Simulation summary

formula	symmetry	case	measured	theory	result
RhNiCo2	I-4	-	-	r2SCAN	net moment 1.36 μB/atom
Ni2AsO4Cl	I41/amd	-	-	r²SCAN+U	density 4.50 g/cm³
AlBeF5	I-4	-	-	r2SCAN	volume 9.8 Å³/atom
AuCdAl	F-43m	-	-	r2SCAN	energy of formation -0.22 eV/atom
ReTiBa4O8	Cmmm	-	-	r2SCAN	largest atomic moment 1.28 μB; magnetisation 0.00 T; lead of parallel spins over the best other order -91 meV per magnetic atom
elpasolite BiKCs2Cl6	-	-	optical gap 3.35 eV (powder, diffuse reflectance)	HSE06	calculated least direct gap 4.99 eV
IrLaSi3	I4mm	compare: mixture	-	RPBE against the same mixture	energy in RPBE above the mixture of its competing phases -62 meV per atom
LiCoGe2	Cmcm	-	-	r2SCAN	net moment 0.00 μB/atom
magnesium tellurite	P63mc	-	-	PBE	net moment 0.00 μB/atom
MnBa2Na5Si2	Amm2	-	-	r2SCAN	energy of formation -0.21 eV/atom
CrBa2O4	P21/m	-	-	PBE	net moment 0.00 μB/atom
Rh6Ca5Ge6	Im-3m	-	-	r2SCAN	energy of formation -0.74 eV/atom
CNCl	P-3m1	-	CNCl (Pmmn): volume 21.63 Å³/atom (diffraction)	r²SCAN+D4	volume 26.8 Å³/atom
MnAs2O6	P-31m	-	-	r²SCAN+U	shear modulus 76 GPa; Young's modulus 196 GPa
FeO(SO4)	C2/c	-	-	r2SCAN	volume 11.6 Å³/atom
LaBi	Fm-3m	-	-	PBE	volume 36.9 Å³/atom